TiWS3Se, freestanding sheet
functional: r²SCAN
average nearest-neighbor distance ⟨d_NN⟩: 2.430 Å
geometric thickness (center to center of the outermost atoms): 3.215 Å
lattice parameter a: 3.271 Å
unit-cell parameter b: 5.769 Å
average Ti-site bond length (6 nearest neighbors): 2.465 Å

GaIn3Se3S, freestanding sheet, biaxial strain ε_∥ = +0.75%
functional: PET-MAD-S 1.6 (machine-learned potential)
total energy per atom referenced to zero strain: 0.896 meV per atom
mean normal membrane stress (tension positive): 0.565 N/m

CdZnSe2 (space group R3m)
functional: PBE+U
volume: 27 Å³ per atom

MnCo3PbGa3 (space group R3)
functional: GGA-PBEsol
volume: 14 Å³ per atom

sodium tetrachloroindate (NaInCl4) (space group R-3m, rhombohedral)
functional: PET-MAD-S 1.6 (machine-learned potential)
elastic stiffness constant C11: 35.06 GPa
elastic stiffness constant C12: 48.18 GPa
elastic stiffness constant C13: 26.35 GPa
elastic stiffness constant C33: 37.79 GPa
elastic stiffness constant C44: 18.69 GPa

Al11NiTa4 (space group C222, orthorhombic), (001) in-plane biaxial strain of -1%
functional: SevenNet-0 (machine-learned potential)
total energy per atom referenced to zero strain: 2.297 meV per atom
half-trace of the in-plane stress tensor (compression negative): -2.449 GPa

Ta2HfC3 (space group I4/mmm, tetragonal), uniaxially strained by +1.6% along [100], zero transverse strain
functional: WC
density of states N(E) averaged over approximately E_F ± 0.2 eV: 0.288 states/eV per atom

NbTaP2 (space group Imm2, orthorhombic), Imm2 ordering, 33% unlike pairs
functional: optB88-vdW
remark: doubtful: it includes the strain energy of another functional's geometry
formation energy: -1.0 eV/atom

AlScN2 (space group R3m, rhombohedral), (10-10) in-plane biaxial strain of +0.75%
functional: GGA-PBEsol
remark: doubtful
hole conductivity effective mass (directional harmonic mean): 2.166 m_e

In2CuGeO6 (space group P-6m2, hexagonal)
functional: LDA+U
total magnetic moment per atom: 0.1 μ_B/atom

HfLi2TeO6 (space group R3, rhombohedral)
functional: revTPSS
electron effective mass m*: 0.81 m_e

Al5P4As (space group I-4, tetragonal), uniaxial strain ∥ [001]: +1.2%
functional: GGA-PBEsol
total energy per atom referenced to zero strain: 0.754 meV per atom
uniaxial stress σ (positive in tension): 0.995 GPa

L10 ZnPt (space group P4/mmm, tetragonal), (001) in-plane biaxial strain of +0.5%
functional: SevenNet-l3i5 (machine-learned potential)
remark: without LO-TO splitting
highest-frequency Γ mode without LO–TO splitting: 182 cm-1

WSSe, freestanding sheet
functional: PET-OMat-S (machine-learned potential)
formation energy: -0.7 eV/atom

bcc nickel
functional: r²SCAN+rVV10
density of states N(E) averaged over approximately E_F ± 0.2 eV: 1.109 states/eV per atom
mean carrier speed at the Fermi energy: 3.862 10⁵ m/s
spin polarization near E_F: -71.90 %
largest local spin magnetic moment μ_spin: 0.676 μB
observed: Ni (fcc, Fm-3m): ordered moment 0.6 μB (for Ni, 0 K, neutron diffraction)

CrAsS4, sheet
functional: HSEsol
remark: not the ground state
total magnetic moment per atom: 0.5 μ_B/atom

hcp Ir (space group P63/mmc)
functional: PW91
volume: 15 Å³ per atom
observed: Ir (Fm-3m): volume 14.15 Å³/atom (diffraction)

Ga3AlP3As (space group Cm), +3% uniaxial strain along [010]
functional: MACE-MPA-0 (machine-learned potential)
volume: 22 Å³ per atom

PbSiP2 (space group R3m, rhombohedral), at 3 GPa
functional: rev-vdW-DF2
volume: 24 Å³ per atom

copper (Cu) (space group Fm-3m, cubic)
functional: GGA-PBEsol
S-wave velocity of the polycrystalline material: 2.512 km s⁻¹
elastic-constant Debye temperature T_D: 373.7 K
observed: transverse speed of sound 2.27 km/s (approximate), Debye temperature 315 K (3-layer polytype, calorimetric, Debye curve fitted where Cm = half of 3R)

Li4In2GaBi (space group R-3m)
functional: GGA-PBEsol
remark: doubtful
density of states N(E) averaged over approximately E_F ± 0.2 eV: 0.319 states/eV per atom

In3Sc4N7 (space group C2/m, monoclinic), uniaxially strained by +2% along [010], zero transverse strain
functional: optB88-vdW
electron effective mass m*: 0.91 m_e

CoTiSi (space group Pnma, orthorhombic)
functional: GGA-PBEsol
remark: doubtful: the average over energy may be far from the value at the Fermi level itself, and can even change the other way
density of states N(E) averaged over approximately E_F ± 0.4 eV: 0.768 states/eV per atom

sodium peroxide (NaO) (space group P-62m, hexagonal)
functional: r²SCAN+rVV10
theoretical band gap: 2.5 eV